Calculated properties

compound & space group & functional & result & experiment \\
\hline
Dy4Rh7Ge6 & Im-3m & DFT-r2SCAN & elastic constant (C11) 243 GPa; elastic constant (C12) 99.1 GPa; elastic constant (C44) 94.3 GPa & - \\
Ba3Mg2Zn4 & C2/m & DFT-r2SCAN & elastic constant (C46) 4.5 GPa & - \\
SmNiB4 & I4/mmm & DFT-r2SCAN & elastic constant (C11) 391 GPa; elastic constant (C12) 111 GPa; elastic constant (C13) 65.7 GPa; elastic constant (C33) 485 GPa; elastic constant (C44) 136 GPa; elastic constant (C66) 159 GPa & - \\
NiPtBi2 & P-3m1 & DFT-r2SCAN & elastic constant (C11) 148 GPa; elastic constant (C12) 85.0 GPa; elastic constant (C13) 84.6 GPa; elastic constant (C33) 176 GPa; elastic constant (C44) 41.7 GPa; elastic constant (C14) 9.7 GPa & - \\
orthorhombic CaCoY & Cmcm & DFT-r2SCAN & elastic constant (C11) 70.0 GPa; elastic constant (C12) 26.2 GPa; elastic constant (C13) 21.3 GPa; elastic constant (C22) 33.5 GPa; elastic constant (C23) 21.6 GPa; elastic constant (C33) 72.2 GPa & - \\
hexagonal vanadium disilicide & - & DFT-r2SCAN & elastic constant (C11) 403 GPa; elastic constant (C12) 57.3 GPa; elastic constant (C13) 78.2 GPa; elastic constant (C33) 466 GPa; elastic constant (C44) 146 GPa & C11 357.8 GPa (experimental value quoted from Chu et al. 1996), C12 50.6 GPa (experimental value quoted from Chu et al. 1996), C13 68.1 GPa (experimental value quoted from Chu et al. 1996), C33 422.3 GPa (experimental value quoted from Chu et al. 1996), C44 135.7 GPa (experimental value quoted from Chu et al. 1996) \\
LaMg5Pt2 & Immm & DFT-r2SCAN & elastic constant (C11) 87.1 GPa; elastic constant (C12) 47.5 GPa; elastic constant (C13) 56.2 GPa; elastic constant (C22) 118 GPa; elastic constant (C23) 38.0 GPa; elastic constant (C33) 106 GPa & - \\
monoclinic YCl$_{3}$·6H$_{2}$O & P2/c & r2SCAN+rVV10 & elastic constant (C11) 50.7 GPa; elastic constant (C12) 23.5 GPa; elastic constant (C13) 22.9 GPa; elastic constant (C22) 41.0 GPa; elastic constant (C23) 12.3 GPa; elastic constant (C33) 46.3 GPa & - \\
C7H7BrN2O & P21 & r2SCAN+rVV10 & elastic constant (C44) 10.0 GPa; elastic constant (C55) 5.7 GPa; elastic constant (C66) 6.5 GPa; elastic constant (C15) 0.4 GPa; elastic constant (C25) -0.6 GPa; elastic constant (C35) 1.5 GPa & - \\
iridarsenite (iridium diarsenide) & - & DFT-r2SCAN & elastic constant (C46) -28.7 GPa & - \\
ZrPt2Zn2 & P21/m & DFT-r2SCAN & elastic constant (C44) 48.4 GPa; elastic constant (C55) 44.8 GPa; elastic constant (C66) 25.5 GPa; elastic constant (C15) -17.8 GPa; elastic constant (C25) 4.4 GPa; elastic constant (C35) 2.9 GPa & - \\
cubic Cu$_{3}$O$_{12}$Rh$_{4}$Y & Im-3 & DFT-r2SCAN & elastic constant (C11) 400 GPa; elastic constant (C12) 158 GPa; elastic constant (C44) 65.4 GPa & - \\
orthorhombic In$_{2}$Mg$_{5}$Sr & Immm & DFT-r2SCAN & elastic constant (C11) 54.9 GPa; elastic constant (C12) 20.5 GPa; elastic constant (C13) 29.5 GPa; elastic constant (C22) 80.8 GPa; elastic constant (C23) 15.0 GPa; elastic constant (C33) 71.4 GPa & - \\
rhombohedral FeNi$_{3}$Zr$_{2}$ & R-3m & DFT-r2SCAN & elastic constant (C11) 264 GPa; elastic constant (C12) 85.7 GPa; elastic constant (C13) 108 GPa; elastic constant (C33) 299 GPa; elastic constant (C44) 64.2 GPa; elastic constant (C14) 8.3 GPa & - \\
orthorhombic AgIn$_{5}$Y$_{6}$ & Cmmm & DFT-r2SCAN & elastic constant (C44) 49.4 GPa; elastic constant (C55) 50.1 GPa; elastic constant (C66) 9.0 GPa & - \\
orthorhombic Ba$_{2}$Cu$_{3}$O$_{5}$ & Immm & DFT-r2SCAN & elastic constant (C44) 36.8 GPa; elastic constant (C55) 33.4 GPa; elastic constant (C66) 72.2 GPa & - \\